zinc-blende Si0.5Ge0.5, +1.5% biaxial strain in the (001) plane | DFT (PBE) | hole mass (harmonic mean over directions) 0.112 m_e | energy relative to the unstrained cell 4.324 meV/atom | mean in-plane stress, positive in tension 2.047 GPa
BaMgSe2 (space group R-3m), at 6 GPa | revTPSS | computed smallest direct gap 2.365 eV
moissanite-6H (CSi), -1.2% biaxial strain in the (11-20) plane | DFT (PBEsol) | volume 10.2 Å³/atom; vs observed: unstrained CSi (6-layer polytype, P63mc): volume 10.36 Å³/atom (diffraction)
B6Eu2O12Zn (space group R-3) | PBE+U | net moment 0.67 μB/atom
tungstenite (S2W) (space group P63/mmc) | r2SCAN+rVV10 (remark: without LO-TO splitting) | top optical phonon 441 cm-1; vs observed: highest zone-centre phonon 438.3 cm⁻¹ (powder, 300 K, infrared reflectance)
GeO8Ti3 (space group R3m), +3.6% biaxial strain in the (0001) plane, other dimensions held | DFT (PBEsol) | mean electron mass 1.36 m_e
Ga10HfMn2Sr (space group Pmmm) | DFT (PBE) | energy of formation -0.17 eV/atom
CuAu-ordered GaP0.5As0.5 | r2SCAN+D3(BJ) | volume 21.2 Å³/atom
rutile O2Ti, +1.5% uniaxial strain along [001], other dimensions held | WC | energy relative to the unstrained cell 3.490 meV/atom | uniaxial stress, positive in tension 7.120 GPa
NaO6ScTi2 (space group P4/mmm) | SevenNet-l3i5 (machine-learned potential) | energy of formation -2.77 eV/atom
Co3Rh (space group P21/m), -4.5% biaxial strain in the (100) plane, other dimensions held | DFT-LDA | computed band gap 0.00 eV
Si2GeO6 (space group C2), +0.75% biaxial strain in the (001) plane | DFT (PBE) | mean electron mass 0.54 m_e
1T-HfSe2, -1% biaxial strain in the (0001) plane | HSE06@PBE | computed band gap 0.90 eV; vs observed: unstrained HfSe2 (1T octahedral layered, P-3m1): band gap 1.13 eV
ordered PbHf0.5Ti0.5O3 (space group P4/mmm) | DFT (PBEsol) | volume 13.1 Å³/atom
Ca2MgZn3O6 (space group R3), -2% biaxial strain in the (0001) plane | HSE06@PBE | computed smallest direct gap 3.413 eV
Cu4Ni (space group R-3m), +1.2% shear strain between [1-100] and [0001] | DFT (PBEsol) | mean distance to the nearest neighbour 2.481 Å | shortest distance from Ni to its first shell of neighbours 2.471 Å | longest distance from Ni to its first shell of neighbours 2.495 Å
Al2CuIr (space group Cmme) | PET-OMAD-S (machine-learned potential) | volume 13.2 Å³/atom
ordered ReS1.5Se0.5 (space group P3m1) | optB88-vdW | density of states within about 0.2 eV of the Fermi level 0.961 states/eV per atom | shear modulus (Hill average) 14.83 GPa | Young's modulus (Hill average) 39.83 GPa | elastic constant C11 66.93 GPa | elastic constant C12 44.57 GPa | elastic constant C13 24.44 GPa
CdCu2O4Sn (space group P-3m1), at 5 GPa | DFT (PBEsol) | density of states at the Fermi level 0.365 states/eV per atom | largest spin moment on one atom 0.161 μB
4H-Ag (space group P63/mmc) | rev-vdW-DF2 (remark: without LO-TO splitting) | top optical phonon 171 cm-1
γ-CuTi (space group P4/nmm), +0.8% uniaxial strain along [100] | DFT (PBE) | density of states within about 0.2 eV of the Fermi level 0.625 states/eV per atom | mean Fermi velocity 3.757 10⁵ m/s | energy relative to the unstrained cell 0.181 meV/atom | uniaxial stress, positive in tension 0.836 GPa
spinel CuS4Ti2, +2% biaxial strain in the (001) plane | DFT (PBE) | energy relative to the unstrained cell 5.449 meV/atom | mean in-plane stress, positive in tension 2.435 GPa
Y3GaO6 (space group Cmc21), +1% uniaxial strain along [001] | DFT (PBEsol) | mean electron mass 0.45 m_e
Fe3Li4MnO8 (space group P-1) | PBE+U | volume 9.4 Å³/atom